DFT results

CoHf2Se6 [C2/m] by r²SCAN+rVV10 => formation enthalpy -1.12 eV per atom
CuTe [P3̄m1], no spin by r²SCAN+rVV10 => formation enthalpy -0.06 eV per atom [experiment: CuTe (Pmmn): formation enthalpy = -23.19 kJ/mol (powder, 298 K, high-speed emf)]
Ba₂VWO₆ [Fm3̄m] by HSE06 => formation enthalpy -2.76 eV per atom
FeMoF₆ [Imma] by r²SCAN+U => compression modulus 48 GPa
Ba(IO3)2 [P-3] by r2SCAN => shear modulus 16 GPa, E 40 GPa
Nb₂Mn₃Sn [P6₃/mmc], double counting: fixed, bands: r2scan, kelvin: 600 by r²SCAN+DMFT at 600 K with a fixed double counting => smaller of the magnetic-ion shares of the valence and conduction band edge states in DMFT, taken as 0 when no gap exists or a wide band sets it 0.00 %
Sr₃NiPt₅ [P3̄m1], compare: mixture by RPBE against the same mixture relaxed again => RPBE energy relative to the mixture of competing phases 28 meV atom⁻¹
Al₃O₅ [Immm] by r2SCAN => max. atomic moment 0.70 μ_B, magnetic polarization J 0.00 T, FM stabilisation energy against the most favourable competing order -2 meV per magnetic atom
Sc₂Al [P6₃/mmc] by r2SCAN => formation enthalpy -0.38 eV per atom
Fe₆NiIr₃ (101̄7) [R3m] by r2SCAN => surface formation energy 2.30 J/m^2
Na4Mn3SiO7 [P3] by r²SCAN+U => formation enthalpy -1.97 eV per atom
Ta₄Mn₅CoAl₂ (010) [Amm2] by r2SCAN => surface formation energy 2.39 J/m^2
CeCoB₄ [Cmmm] by r2SCAN => compression modulus 197 GPa
CeYPaO₆ [Cmmm] by the RPA on the bulk modulus (on r²SCAN's orbitals) => bulk modulus in the random-phase approximation 217 GPa
Co₃GaGe₃ [F222] by r2SCAN => ρ 8.04 g/cc, energy above the lowest-energy combination of other phases 84 meV atom⁻¹, crystal binding energy relative to isolated atoms 4.13 eV per atom, DOS at the Fermi level 0.07 per eV per atom
NiAu₄S₃ [P1] by r²SCAN+rVV10 => magnetic moment 0.00 μB/atom